DFT-PBEsol predicts that tetragonal SrMoS<sub>4</sub> in I4<sub>1</sub>/amd ((001)-plane biaxial strain: +3%) has a calculated band gap of 1.00 eV.

DFT-PBEsol gives orthorhombic HfFeH in Pmma a calculated band gap of 0.00 eV.

hybrid DFT (HSE06) gives tetragonal Sr<sub>2</sub>Pd<sub>4</sub>As<sub>3</sub>Pb in P-4m2 ((110)-plane biaxial strain: -2.25%) a calculated band gap of 0.00 eV.

HSEsol gives Sc6CuAuAl4 in I4/mmm a calculated band gap of 0.00 eV.

WC gives trigonal KZnCoH<sub>6</sub> in P312 (at 15 gigapascals) a calculated band gap of 0.00 eV.

WC predicts that cubic TiIrCoCu in F-43m has a calculated band gap of 0.00 eV.

DFT (r2SCAN) predicts that trigonal HfTi<sub>3</sub>Sn<sub>2</sub> in P-3m1 (P-3m1-type order, 43% pairs of dissimilar atoms) has a calculated band gap of 0.00 eV.

HSE06+D3 gives triclinic C<sub>4</sub>H<sub>6</sub>Cl<sub>10</sub>Ge<sub>4</sub> in P-1 (with the lattice vectors of C<sub>4</sub>H<sub>6</sub>Cl<sub>10</sub>Si<sub>4</sub>) a calculated band gap of 5.32 eV.

r2SCAN+D3(BJ) gives orthorhombic C<sub>8</sub>O<sub>4</sub>Te<sub>2</sub> in Pnnm ((001)-plane biaxial strain: +2%) a calculated band gap of 0.97 eV.

DFT-PBEsol gives hexagonal Ti<sub>4</sub>AuHgC<sub>2</sub> in P-6m2 a calculated band gap of 0.00 eV.

DFT-PBEsol predicts that trigonal NaBaVF<sub>6</sub> in P312 ((0001)-plane biaxial strain: +1%) (remark: doubtful: the gap is so narrow that the bands may be crossed or inverted) has a calculated band gap of 0.12 eV.

hybrid DFT (HSE06) gives orthorhombic Y<sub>9</sub>ZnGa<sub>2</sub> in Cmmm a calculated band gap of 0.00 eV.

sX-LDA predicts that Al4N2AsSb in Pmm2 (+2% biaxial strain in the (100) plane) has a calculated band gap of 0.00 eV.

DFT-PBEsol gives monoclinic LuTaN<sub>2</sub>O in P2<sub>1</sub>/c a calculated band gap of 1.98 eV.

DD-RSH-CAM gives tetragonal zinc sulfide in I4/m a calculated band gap of 4.11 eV. As measured, ZnS (zincblende, F-43m) has a band gap of 3.68 eV (300 K).

WC gives tetragonal Ta<sub>2</sub>CrAg in P4/mmm a calculated band gap of 0.00 eV.

hybrid DFT (HSE06) predicts that HgSc4As4Se in R3m, no. 160 has a calculated band gap of 2.14 eV.

DFT (r2SCAN) gives MnRuPtGa in R3m a calculated band gap of 0.00 eV.

CAM-B3LYP predicts that CdAuF5 in P-1 (-2.25% biaxial strain in the (001) plane, other dimensions held) has a calculated band gap of 7.52 eV.

HSE06@PBE predicts that monoclinic Y<sub>3</sub>Lu<sub>3</sub>Ta<sub>2</sub>O<sub>14</sub> in C2 (+2.4% shear, axes [010] and [001]) has a calculated band gap of 5.51 eV.

PBEsol0 predicts that rhombohedral InGaMgO<sub>4</sub> in R3m has a calculated band gap of 4.33 eV.

PBEsol+DMFT gives ordered Mo0.5W0.5Ir2Ga in #123 a calculated band gap of 0.00 eV.

optB88-vdW predicts that monoclinic C<sub>2</sub>H<sub>6</sub>Zn in P2<sub>1</sub>/c has a calculated band gap of 4.30 eV.

DFT (LDA) gives chalcopyrite silver gallium selenide (remark: doubtful: the gap is so narrow that the bands may be crossed or inverted) a calculated band gap of 0.11 eV. Experiment gives it a band gap of 1.79 eV (single crystal, 80 K, optical absorption edge).